Simulation summary

indium orthovanadate (InVO4) in Cmcm by BLYP -> enthalpy of formation -2.16 eV per atom
L21-Ni2TiAl by revTPSS -> enthalpy of formation -0.61 eV per atom
Ir3Ge7-type trimolybdenum heptaantimonide by r2SCAN+D4 -> enthalpy of formation -0.03 eV per atom
iron thiophosphate (FePS3) in C2/m by DFT-HSE06 -> enthalpy of formation -0.55 eV per atom
orthorhombic europium trifluoride by vdW-DF-cx -> enthalpy of formation -3.73 eV per atom; vs experiment: formation enthalpy -1584 kJ/mol, or -4.104 eV/atom
CePO4 in P21/c by r2SCANh -> enthalpy of formation -3.33 eV per atom; vs experiment: formation enthalpy -1964 kJ/mol, or -3.392 eV/atom (powder, 298 K, oxide melt solution calorimetry)
copper diphosphide (CuP2) in P2_1/c by HSEsol -> enthalpy of formation -0.21 eV per atom; vs experiment: formation enthalpy -29 kcal/mol (298 K)
Fe7C3 in Pnma by vdW-DF3-opt2 -> enthalpy of formation 0.00 eV per atom
TiNiSb in F-43m by DFT-PBEsol -> enthalpy of formation -0.54 eV per atom
AlCl3 in C2/m by optB88-vdW -> enthalpy of formation -1.80 eV per atom; vs experiment: formation enthalpy -166.2 kcal/mol (298 K)
lanthanum hexaboride (LaB6) in Pm-3m by SCAN -> enthalpy of formation -0.60 eV per atom; vs experiment: formation enthalpy -0.5928 eV/atom (298 K, solution calorimetry in Pt)
hexagonal tungsten monocarbide by vdW-DF3-opt2 -> enthalpy of formation -0.23 eV per atom; vs experiment: formation enthalpy -41 kJ/mol (simple hexagonal metal sublattice, 298 K)
Na2Zn3(SeO3)4 in C2/c by DFT-PBE -> enthalpy of formation -1.19 eV per atom
thallium vanadium sulfide (Tl3VS4) in I-43m by revPBE -> enthalpy of formation -0.62 eV per atom
scacchite (MnCl2) in R-3m by B3LYP (remark: it relaxed far from the starting structure) -> enthalpy of formation -1.65 eV per atom; vs experiment: formation enthalpy -482.4 kJ/mol (298 K)
NaCaB5O6(OH)6·5H2O in P-1 by vdW-DF3-opt2 -> enthalpy of formation -1.72 eV per atom